## chalcopyrite AlCuSe2
HSE06 results
remark: with a line 81% as strong at 338 cm⁻¹
HSE06 frequency of the most intense IR mode: 365 cm^-1

## InS3Si (R-3, #148), temperature: 300
Boltzmann equation in r2SCAN+rVV10 results
r²SCAN+rVV10 κ_l,avg at T = 300 K: 5.18 W/m·K
minimum principal component of κ_ph(300 K) from the BTE at the r²SCAN level: 2.22 W/m·K
κ_L,max/κ_L,min at 300 K (r2SCAN, BTE): 2.99
r2SCAN BTE mode-averaged phonon linewidth normalized by frequency at 300 K: 1.76 %
coherence fraction κ_C/(κ_P + κ_C) at 300 K from r2SCAN BTE calculations: 2.82 %

## orthorhombic BLaO3
HSE06 results
calculated smallest direct gap: 6.70 eV
calculated SOC-corrected band gap: 6.67 eV
volumetric mass density: 5.31 g/cm³
energy relative to the most stable decomposition products: -62 meV atom⁻¹
expt.: BLaO3 (high-temperature monoclinic, P21/m): density 5.06 g/cm³ (directly measured density)

## 2H-BaNiO3 (P6_3/mmc, #194)
strained cells' levels (r2SCAN, without spin-orbit coupling) results
electron deformation potential: 1.5 eV

## Ir3O8Ru (0 1 3) (Immm, #71)
r2SCAN results
surface energy γ: 2.04 J m⁻²

## Ta2MoS6 (Cm)
phonons alone in PBEsol, at 300 K, with spin-orbit coupling results
ρ_ph(300 K) with SOC: 108.61 μΩ-cm
electronic mean free path ℓ at T = 300 K with spin–orbit interaction: 2.2 nm

## OsSn (P2_13, #198), temperature: 300, grain: 50, mass of: Os, mass: 101.1
Boltzmann equation in r2SCAN, with Os's mass set to 101.1 results
average lattice thermal conductivity at 300 K for a grain size of 50 nm (BTE, r2SCAN, atomic mass of one element modified): 2.92 W/m·K

## gamma-brass Cu5Zn8
r2SCAN, from the optical spectrum results
Drude plasma frequency: 6.11 eV

## luzonite-type In0.25Ga0.75P
r2SCANh results
remark: without LO-TO splitting
highest Γ-point phonon frequency: 373 cm^-1

## defect chalcopyrite CdGa2Se4 (I-4, #82)
r2SCAN results
volume per atom: 26.1 Å^3/atom
expt.: volume 25.28 Å³/atom (diffraction)

## Ba7Mo4O19 (C2/m, #12)
a calculation of effective masses (r2SCAN on HSE06's structure, without spin-orbit coupling) results
energy of the lowest opposite-spin conduction state above the conduction band minimum: 0.00 eV
interband spacing to the next-higher band at the electron band edge: 0.08 eV
minimum splitting between the top two valence bands near the VBM: 0.00 eV
hole effective mass in the lightest direction: 4.96 m₀
hole effective mass in the heaviest direction: 35.6 m₀
absolute VBM offset between spin channels: 0.00 eV

## Ag4Zn3 (I4/mmm)
r2SCAN results
volume per atom: 15.8 Å^3/atom

## Mn6Rh6Ga3Ge (R-3m), (11-20) surface
r2SCAN results
workfunction: 4.53 eV

## Co2FeAl (Fm-3m)
r2SCAN results
volumetric mass density: 7.38 g/cm³
energy relative to the most stable decomposition products: -8 meV atom⁻¹
cohesion energy: 4.81 eV atom⁻¹
D(E_F): 0.22 per eV per atom

## La2N2S (C2/c, #15)
r2SCAN+rVV10 results
modulus of rigidity: 57 GPa
E-modulus: 143 GPa

## CaLa2N (R-3m, #166), NM calculation
r2SCAN results
calculated bandgap energy: 0.00 eV